Computed values

Li4SSe (R-3m), (11-20) surface, 4.2 Å film / HSE06 / valence band maximum below the vacuum level: 5.8 eV
4H-SnS2 (P63mc), two-dimensional structure, number of layers: 3 / HSE06 / valence band maximum below the vacuum level: 7.2 eV [lab value: SnS2 (P-3m1): ionisation energy = 6.44 eV (single crystal, 300 K, slight surface contamination, possible band bending, XPS)]
ordered Mg0.8Zn0.2O (C2/m) / PBEsol / length of lattice vector a: 9.904 Å / cell parameter along the b axis: 2.990 Å / lattice constant c: 7.314 Å / interaxial angle β in the conventional cell: 119.5 °
rhombohedral InSe, two-dimensional structure, 1-layer / PBE+D3(BJ) / electron affinity χ: 4.4 eV [lab value: InSe (layered, R3m): electron affinity = 4.45 eV (few layers)]
Mg3Zn2HgO6 (C2) / PBEsol / average distance between Zn and its 4 nearest neighbours: 1.974 Å / average distance between Hg and its 4 nearest neighbours: 2.240 Å
ordered Ge0.5Si0.5O2 (C2) / r2SCAN / formation energy from the elements: -2.4 eV/atom
ordered In0.375Al0.625P (Cm), gallium dopant on an aluminum site (GaAl) (site 4 of 5), substitution level 1/10 / LDA (remark: doubtful: it includes the strain energy of another functional's geometry) / ΔE_sub: 0.5 eV
B2 NiAl (Pm-3m), manganese dopant on an aluminum site (MnAl), substitution level 1/16 / PBE / length of lattice vector a: 2.894 Å / average bond length at the dopant site (8 nearest neighbors): 2.523 Å / lattice volume change on a per-atom basis: 0.104 %